Simulation summary

HgCsNO3Cl2 (space group #194) by HSE06 (remark: doubtful: it relaxed to a cell whose proportions differ from the given one's by over 8%) → theoretical minimum direct band gap 4.650 eV; vs experiment: band gap = 3.1 eV
TbCuAs2 (space group P4/nmm) by PBEsol → cell length a 3.881 angstrom, length of lattice vector c 9.516 angstrom, density ρ 8.625 g/cc, nearest-neighbor distance averaged over all atoms 2.650 angstrom, shortest center-to-vertex distance in the Tb coordination polyhedron 2.907 angstrom, maximum first-shell bond length around terbium 3.159 angstrom; vs experiment: a = 3.901 Å (powder X-ray diffraction)
hcp Mg (space group P63/mmc), +3% biaxial strain in the (0001) plane by PET-OMat-S (machine-learned potential) (remark: without LO-TO splitting) → highest-frequency Γ mode without LO–TO splitting 247 cm⁻¹; vs experiment: unstrained Mg (hcp, P63/mmc): highest zone-centre phonon = 7.23 THz (290 K, Γ3+ mode, from force-constant fit to measured phonon data)
Hf4N3 (space group #12) by WC → density of states within about 0.2 eV of the Fermi energy 0.355 states/eV per atom
β-TaLi3O4 (space group #15), +1% [001] uniaxial strain by MACE-MPA-0 (machine-learned potential) → atomic volume 9.7 Å³/atom; vs experiment: unstrained TaLi3O4 (C2/c): volume = 9.43 Å³/atom (293 K, diffraction)
Bi2PbS4 (space group #166) by r²SCAN+rVV10 → cell length a 4.064 angstrom, length of lattice vector c 38.42 angstrom, density ρ 6.830 g/cc, nearest-neighbor distance averaged over all atoms 2.823 angstrom; vs experiment: Bi2PbS4 (galenobismutite, Pnma): density = 7.04 g/cm³
Zn4CoNb5 (space group #123) by PBEsol+DMFT → theoretical energy gap 0.00 eV
Al2Mg2O5 (space group #194) by MACE-MPA-0 (machine-learned potential) → formation enthalpy -2.91 eV atom⁻¹
Hg2Mg3STe4 (space group #160) by vdW-DF3-opt2 → atomic volume 32.3 Å³/atom
Ga3ZnFe4 (space group #166), -0.8% [1-100] uniaxial strain by HSE06 → net spin moment 1.25 μB per atom
Ca2SnO4 (space group Pbam) by LDA → theoretical energy gap 2.82 eV; vs experiment: band gap = 5.05 eV
W3S5Se (space group P3m1) by rev-vdW-DF2 → formation enthalpy -0.89 eV atom⁻¹
Mo (space group Pm-3n) by mTASK → density of states within about 0.2 eV of the Fermi energy 0.481 states/eV per atom
PdTa3 (space group #223) by PBEsol → atomic volume 16.9 Å³/atom
PdFeSb (space group #129), UUDD spin arrangement by r2SCAN → density of states within about 0.4 eV of the Fermi energy 0.598 states/eV per atom, maximum local spin moment 3.022 μB
SnCdCu2Se3Te (space group #39) by PBEsol → atomic volume 25.3 Å³/atom
SiBr3At (space group #31) by HSE06+BSE → binding energy of the lowest zero-momentum exciton 1.962 eV
Zn2SSe (space group #31) by PBEsol+D3(BJ) (remark: doubtful: it includes the strain energy of another functional's geometry) → formation enthalpy -0.72 eV atom⁻¹
RbBrF (space group #139) by PBEsol → bulk elastic modulus 22 GPa
epsilon-TiO by r2SCAN → density of states within about 0.2 eV of the Fermi energy 0.109 states/eV per atom
La3CuZrS7 (space group P63) by HSE06 → me* 0.68 m_0
ZrGeO4 (space group P21/c) by SCAN → theoretical minimum direct band gap 3.096 eV
AgHfLaN (space group #63) by AM05 (remark: doubtful: it includes the strain energy of another functional's geometry) → formation enthalpy -0.97 eV atom⁻¹
Ge4SiC (space group #156) by r2SCAN → atomic volume 18.5 Å³/atom
Pt4Ni3Fe (space group #139) by EAM (force field) → wavenumber of the lowest-lying optical phonon at the Brillouin zone centre (negative if imaginary) 32.66 cm⁻¹
IrLaMgGe2 (space group #5) by MACE-MPA-0 (machine-learned potential) → formation enthalpy -0.67 eV atom⁻¹
ZnFe2W (space group #123) by PBEsol → density of states within about 0.2 eV of the Fermi energy 0.953 states/eV per atom, average band velocity magnitude at EF 3.011 10⁵ m/s, spin polarization near EF -47.36 %, maximum local spin moment 1.392 μB
RhCuAl2 (space group P4/mmm) by BEEF-vdW → wavenumber of the lowest-lying optical phonon at the Brillouin zone centre (negative if imaginary) 122.7 cm⁻¹
SnMgPb3Se5 (space group #166), R-3m ordering, 33% unlike pairs by PET-OMat-S (machine-learned potential) → transverse sound velocity vt of the polycrystalline aggregate 1.801 km/s, Debye characteristic temperature from elastic data 197.6 K
VNbCl6 (space group #225) by r2SCAN → density ρ 2.583 g/cc, nearest-neighbor distance averaged over all atoms 2.410 angstrom, cell length a 9.715 angstrom, average Cl-site bond length (2 nearest neighbors) 2.429 angstrom
Ge3Se2S (space group #38), (001) in-plane biaxial strain of +1.6%, no out-of-plane cell relaxation by r²SCAN+rVV10 → theoretical energy gap 0.00 eV
In2Zn5O8 (space group #119) by HSE06 → formation enthalpy -1.42 eV atom⁻¹